DFT results

When H₂CdO₂ in P-3m1 (biaxial ε_∥ = -1.6%, (0001) plane) is calculated with PBE+D3(BJ), the lattice constant a is 3.500 Å, the lattice constant c is 4.655 Å, the density is 4.925 g/cm³, the mean distance to the nearest neighbour is 1.250 Å and the strain normal to the (0001) plane is 1.355 %. When unstrained H2CdO2 (brucite type, P-3m1) is measured, a = 3.499 Å. When unstrained H2CdO2 (hexagonal, P-3m1) is measured, the density is 4.79 g/cm³.
When wurtzite cadmium sulfide in P6₃mc (P = 6 GPa) is calculated with DFT (PBEsol), the lattice constant a is 4.017 Å, the lattice constant c is 6.551 Å, the density is 5.241 g/cm³, the mean distance to the nearest neighbour is 2.458 Å, the shortest distance from Cd to its first shell of neighbours is 2.458 Å and the longest distance from Cd to its first shell of neighbours is 2.461 Å. As measured, CdS (hexagonal, P63mc) at ambient pressure has a = 4.136, c = 6.713 Å and a density of 4.8 g/cm³.
We ran DFT (PBEsol) on half-Heusler HfNiSn in F-43m and found that its lattice constant a is 6.034 Å, its density is 10.76 g/cm³, its mean distance to the nearest neighbour is 2.613 Å and its mean distance from Hf to its 4 nearest neighbours is 2.613 Å. When it is measured, a = 6.091 Å (powder XRD) and the density is 10.5 g/cm³ (AgAsMg type, powder, X-ray density).
We ran DFT (PBEsol) on zinc-blende gallium arsenide in F-43m and found that its lattice constant a is 5.661 Å, its density is 5.296 g/cm³, its mean distance to the nearest neighbour is 2.451 Å and its mean distance from Ga to its 4 nearest neighbours is 2.451 Å. In experiments on GaAs (F-43m), a = 5.653 Å (zincblende, table headed low temperature) and the density is 5.3 g/cm³ (cubic, single crystal).
We ran DFT (PBEsol) on diamond-cubic germanium in Fd-3m and found that its lattice constant a is 5.671 Å, its density is 5.289 g/cm³, its mean distance to the nearest neighbour is 2.456 Å, its shortest distance from Ge to its first shell of neighbours is 2.456 Å and its longest distance from Ge to its first shell of neighbours is 2.456 Å. Experimentally, it has a = 5.65 Å (single crystal, 300 K) and a density of 5.36 g/cm³ (diamond, 293 K).
When wurtzite cadmium selenide in P6₃mc is calculated with DFT (PBEsol), the lattice constant a is 4.308 Å, the lattice constant c is 7.031 Å, the density is 5.625 g/cm³, the mean distance to the nearest neighbour is 2.636 Å, the shortest distance from Se to its first shell of neighbours is 2.636 Å and the longest distance from Se to its first shell of neighbours is 2.641 Å. Measurements on it find a = 4.3 Å (hexagonal, point group 6mm, single crystal) and a density of 5.74 g/cm³ (300 K).
When lanthanum aluminum germanide (LaAlGe) in I4₁md (biaxial ε_∥ = +2.4%, (001) plane) is calculated with DFT (PBEsol), the lattice constant a is 4.413 Å, the lattice constant c is 14.53 Å, the density is 5.598 g/cm³, the mean distance to the nearest neighbour is 2.719 Å, the shortest distance from Al to its first shell of neighbours is 2.452 Å and the longest distance from Al to its first shell of neighbours is 2.503 Å. Experimentally, unstrained LaAlGe (I41md) has a = 4.336, c = 14.828 Å (diffraction).
When hexagonal lanthanum oxide in P-3m1 (P = 10 GPa) is calculated with DFT (PBEsol), the lattice constant a is 3.861 Å, the lattice constant c is 5.728 Å, the density is 7.316 g/cm³, the mean distance to the nearest neighbour is 2.377 Å, the shortest distance from La to its first shell of neighbours is 2.317 Å and the longest distance from La to its first shell of neighbours is 2.615 Å. Experimentally, La2O3 (hexagonal A-type, P-3m1) at ambient pressure has a = 3.938, c = 6.128 Å. Experimentally, La2O3 (hexagonal, P-3m1) at ambient pressure has a density of 6.51 g/cm³ (X-ray).